Ga5P2As2Sb in R3m was studied in MACE-MPA-0+D3(BJ) (machine-learned potential), where its average volume per atom equals 22.8 Å³ per atom. Within r²SCAN+rVV10, tetragonal Zn2Cd3Sn3O8 in P4mm (pressurized to 2 GPa) is found to have a computed band-gap energy of 0.00 eV. Within DFT-PBEsol, tetragonal HfSn3O8 in P-42m (pressurized to 4 GPa) is found to have a conduction-band effective mass of 0.23 m_0. Within r²SCAN+rVV10, BN in P-6m2 (+1% biaxial strain in the (0001) plane) is found to have a minimum optical phonon frequency ω_min at the Γ point (imaginary modes negative) of 56.52 cm-1. rhombohedral MgInAlO4 in R3m (pressurized to 4.5 GPa) was studied in DFT-r2SCAN, where its average volume per atom equals 10.9 Å³ per atom. Within PET-MAD-S 1.6 (machine-learned potential), tetragonal ZnCu2 in I4/mmm ((001) biaxial strain, ε∥ = +2%, ε⊥ = 0) is found to have an energy difference ΔE with respect to the unstrained lattice of 7.040 meV per atom and a mean in-plane stress (negative in compression) of 4.426 GPa. Within DFT-PBE, dreyerite (BiVO4) is found to have an average volume per atom of 14.8 Å³ per atom. Experimentally, it has a volume of 14.63 Å³/atom (diffraction). Within PBE+D3(BJ), hcp Zn in P63/mmc (remark: doubtful) is found to have an avg. NN distance rNN of 2.629 Å and a c-axis length of 4.761 Å. Experiment gives it a = 2.66, c = 4.94 Å (hexagonal). Within r²SCAN+SOC, trigonal KNaIn7 in P3m1 is found to have an electronic DOS in a window of about ±0.2 eV centered on the Fermi energy of 0.428 states/eV per atom. Within DFT-PBEsol, tetragonal In4NPAs2 in P-42m is found to have a length of lattice vector a of 5.743 Å, a c-axis length of 5.766 Å, a crystal density of 5.712 g/cm³, an avg. NN distance rNN of 2.370 Å, a distance from phosphorus to the closest atom in its first coordination shell of 2.549 Å and a d_max from P to its first coordination shell of 2.549 Å. PbSb2O6-type SrSb2O6 was studied in DFT-PBE, where its static dielectric constant equals 9.5. Within DFT-r2SCAN, orthorhombic WGeSi in Fdd2 is found to have an electronic DOS in a window of about ±0.2 eV centered on the Fermi energy of 0.374 states/eV per atom.